At the optB88-vdW level, CN₂Nb₂V [Amm2] (remark: doubtful: it includes the strain energy of another functional's geometry) shows an enthalpy of formation of -0.93 eV/atom.
At the HSE level, ordered Sc₀.₂Ga₀.₈N [I4/m] shows a theoretical smallest valence-to-conduction band gap at the same k-point of 3.246 eV.
At the GGA-PBEsol level, SrZn₂CdGa intermetallic [I4mm] shows a lowest zone-centre optic mode frequency (negative when imaginary) of 42.34 cm-1.
According to GGA-PBEsol, BrClHNa [Cm] has a bulk modulus K of 13 GPa.
According to r²SCAN, cesium rubidium gallium fluoride (Cs₂RbGaF₆) [R3̄] (remark: doubtful) has a polycrystalline shear modulus in the Voigt-Reuss-Hill approximation of 17.04 GPa, an E_Hill of 44.66 GPa, a ν_VRH of 0.310, a speed of sound (longitudinal, polycrystalline) of 3.658 km/s and a polycrystalline transverse sound velocity of 1.918 km/s.
At the HSE level, MoPd₃ intermetallic [I4/mmm] shows a theoretical band gap of 0.00 eV.
According to PET-MAD-S 1.6 (machine-learned potential), Ti2HfNbC4 [P4mm] has a lowest zone-centre optic mode frequency (negative when imaginary) of 130.1 cm-1.
At the optPBE-vdW level, PdAl2 [P-62m] shows a DOS near E_F (about ±0.2 eV) of 0.357 states/eV per atom and a ΔE relative to Fm3̄m of 64.38 meV atom⁻¹.
At the RPA@r2SCAN level, lanthanum lithium indium oxide (LaLi₂InO₄) [P3̄m1] shows an enthalpy of formation of -2.28 eV/atom.
At the HSE level, LaTlO3 [P63/mmc] shows a bulk modulus K of 130 GPa.
According to GGA-PBEsol, Al2PSb [Pmc21] (-1.2% uniaxial strain along [001]) has a theoretical smallest valence-to-conduction band gap at the same k-point of 0.759 eV.
Measurements on unstrained WSe2 (P63/mmc) find a thermal conductivity of 2.45 W/(m K) (along c, 295 K, time-domain thermoreflectance), a thermal conductivity of 40 W/(m K) (in the basal plane, 295 K, time-domain thermoreflectance) and a thermal conductivity of 2 W/(m K) (along c, bulk). At the rev-vdW-DF2 level, 2H-tungsten diselenide (uniaxial strain ∥ [0001]: -1%) shows a lowest zone-centre optic mode frequency (negative when imaginary) of 23.85 cm-1, a lattice thermal conductivity at 300 K, averaged over x, y and z of 34.50 W/(m K), a lattice thermal conductivity κ_⊥ (normal to c) at 300 K of 50.24 W/(m K), a c-axis lattice thermal conductivity at 300 K of 3.019 W/(m K) and a directionally averaged lattice thermal conductivity at 300 K without isotope scattering of 37.08 W/(m K).